Calculated properties

HSE06 predicts that BaSr3Ti4O12 [R3m] has a calculated band gap of 3.50 eV. Measurements on Ba0.25Sr0.75TiO3 (alloy, Pm-3m) find a band gap of 3.4 eV (film, UV-vis spectrophotometry).
an optimally tuned hybrid with spin-orbit coupling gives ZnGeTeO6 [P4_2nm] a calculated band gap of 3.48 eV.
HSE06 with spin-orbit coupling predicts that In2BiSe [I4_1/amd] has a calculated band gap of 0.00 eV.
HSE06 gives BaZnOS [Cmcm] a calculated band gap of 3.38 eV. When BaZnOS (Cmcm) is measured, the band gap is 3.9 eV (powder, diffuse reflectance).
r2SCANh predicts that ordered Ga1.75Al0.25O3 [P-1] has a calculated band gap of 4.24 eV.
HSE06 predicts that CdIn4As4Se [R3m] has a calculated band gap of 0.43 eV.
GGA-PBEsol predicts that Y6GaS4 [Cmcm] has a calculated band gap of 0.00 eV.
HSE06 gives ilmenite-type ZnGeO3 a calculated band gap of 4.49 eV.
HSE06 gives ordered AgBSe0.5S1.5 [C2] a calculated band gap of 2.75 eV.
HSE06 gives Y3U2O10 [C2/m] a calculated band gap of 1.64 eV.
HSE06 gives Ge3As2Te6 [R-3m] a calculated band gap of 0.40 eV.
HSE06 gives kesterite Cu2BeSnS4 a calculated band gap of 1.74 eV.
HSE06 gives AgSb15Si16Te48 [R3] a calculated band gap of 0.00 eV.
r²SCAN gives Rh2In5 [C2/m] a calculated band gap of 0.00 eV.
an optimally tuned hybrid with spin-orbit coupling gives K4Zr5O12 [P-3m1] a calculated band gap of 5.47 eV.
HSE06 gives Ca6PbO8 [Fm-3m] a calculated band gap of 3.35 eV.
r²SCAN gives ScMg2Rh3 [P-3m1] a calculated band gap of 0.00 eV.
r²SCAN gives CuGa [Pnma] a calculated band gap of 0.00 eV.
HSE06 predicts that BaAl4S7 [Pmn2_1] has a calculated band gap of 4.15 eV.
HSE06 predicts that GaCrTeO6 [P4_2nm] has a calculated band gap of 3.54 eV.
r²SCAN gives Ac2BiTe [Pmmn] a calculated band gap of 0.00 eV.
DD-RSH-CAM predicts that wurtzite MgS [P6_3mc] has a calculated band gap of 5.61 eV.
r²SCAN predicts that Li3Ce4O4S4 [I-42m] has a calculated band gap of 0.16 eV.
r²SCAN gives Re2Fe7 [P-3m1] a calculated band gap of 0.00 eV.
HSE06 with spin-orbit coupling gives CuGa3As2Te2 [P-4m2] a calculated band gap of 0.76 eV.
HSE06 predicts that Ag18CoN6Se5O18 [P3] has a calculated band gap of 0.57 eV.
HSE06 predicts that Cs3(O2)2 [Fdd2] has a calculated band gap of 0.00 eV.
DD-RSH-CAM with spin-orbit coupling predicts that Tl3AgTe2 [P2_1/c] has a calculated band gap of 0.72 eV.
HSE06 gives SrIrTeO6 [P312] a calculated band gap of 1.75 eV.
HSE06 predicts that Y3Sc5O12 [Ia-3d] has a calculated band gap of 5.66 eV.
r2SCAN+rVV10 predicts that MoTeS [R3m] has a calculated band gap of 0.60 eV.
r2SCANh gives Cs2HgTe [Fm-3m] a calculated band gap of 2.57 eV.